Calculated properties

Task: estimate the MEAM (force field) result for L12 TiAl3 (Pm-3m).
Answer: volume 16.4 Å³/atom

Task: estimate the HSE06 result for La4SnSe3 (I4/mmm) (uniaxial strain ∥ [100]: +0.8%).
Answer: volume 30.3 Å³/atom

Task: estimate the SevenNet-0 (machine-learned potential) result for MoCuFeAl (P4mm) (remark: doubtful: it relaxed to a cell whose proportions differ from the given one's by over 8%).
Answer: volume 12.6 Å³/atom

Task: estimate the WC result for CdZn4S3Te2 (R3m).
Answer: volume 24.2 Å³/atom

Task: estimate the r2SCAN+SOC result for Y2NBi (P4/nmm) (+2% isotropic strain within the (110) plane).
Answer: volume 24.2 Å³/atom

Task: estimate the HISS result for LaTa2Ir2 (Fmmm).
Answer: volume 21.0 Å³/atom

Task: estimate the GGA-PBEsol result for WCu5 (R32).
Answer: volume 12.2 Å³/atom

Q: What does GGA-PBEsol give for KBC (P-6m2)?
A: The volume is 11.3 Å³/atom.

Q: What does vdW-DF-C09 give for YSeCl (F-43m)?
A: The volume is 24.8 Å³/atom.

Q: What does HSE06 give for Ga4B2As3Sb3 (P3m1) (+1.5% biaxial strain in the (0001) plane)?
A: The volume is 23.2 Å³/atom.

Task: estimate the GGA-PBEsol result for Ti2Ge (I4/mcm).
Answer: volume 15.8 Å³/atom

Q: What does HSE06 give for YLuNb2O8 (Cm)?
A: The volume is 15.0 Å³/atom.

Task: estimate the HSE06 result for Al2Si2S3O3 (P1).
Answer: volume 14.3 Å³/atom

Task: estimate the MACE-MPA-0 (machine-learned potential) result for LaZnSn2Si (I4mm).
Answer: volume 24.4 Å³/atom

Task: estimate the PET-OMAD-S (machine-learned potential) result for 6H-ZnS.
Answer: volume 19.2 Å³/atom
Experimentally, ZnS (16-layer polytype, P63mc) has a volume of 19.78 Å³/atom (diffraction).

Task: estimate the GGA-PBEsol result for MgYPdAg (F-43m).
Answer: volume 19.5 Å³/atom

Q: What does WC give for CaMgGa3 (I-4m2)?
A: The volume is 20.6 Å³/atom.

Q: What does r²SCAN give for ScV2Al4 (I4/mmm)?
A: The volume is 15.9 Å³/atom.

Task: estimate the GGA-PBEsol result for GaAl2PAs2 (Imm2).
Answer: volume 22.0 Å³/atom

Q: What does r²SCAN give for LiSrN (P42/mmc)?
A: The volume is 18.1 Å³/atom.

Q: What does optB88-vdW give for In3PAsSb (Imm2)?
A: The volume is 31.1 Å³/atom.

Q: What does GGA-PBEsol give for TaMo5 (P2/m)?
A: The volume is 15.7 Å³/atom.

Task: estimate the LDA result for Mo4AlSnC2 (P-6m2).
Answer: volume 13.6 Å³/atom

Q: What does r²SCAN give for LiBeP (R-3m)?
A: The volume is 13.3 Å³/atom.
Experimentally, LiBeP (P4/nmm) has a volume of 13.15 Å³/atom (diffraction).

Q: What does HSE06 give for Ba2NiSi3 (Pmm2)?
A: The volume is 24.4 Å³/atom.

Q: What does GGA-PBEsol give for NaSe (P-1)?
A: The volume is 26.9 Å³/atom.

Q: What does GGA-PBEsol give for TaVCSi (P-3m1)?
A: The volume is 12.3 Å³/atom.

Q: What does LDA give for PdO2F (C2221)?
A: The volume is 10.7 Å³/atom.

Q: What does HSE06 give for Lu2Zr2Ag (I4/mmm)?
A: The volume is 24.3 Å³/atom.

Task: estimate the GGA-PBEsol result for TiW2Al2 (P4/mbm).
Answer: volume 15.2 Å³/atom

Task: estimate the HSE06 result for MgAg2SiSe4 (I-42m) (uniaxial strain ∥ [001]: +1.5%).
Answer: volume 25.5 Å³/atom

Task: estimate the rVV10 result for WVS3Se (P3m1) (+1.5% isotropic strain within the (0001) plane).
Answer: volume 19.3 Å³/atom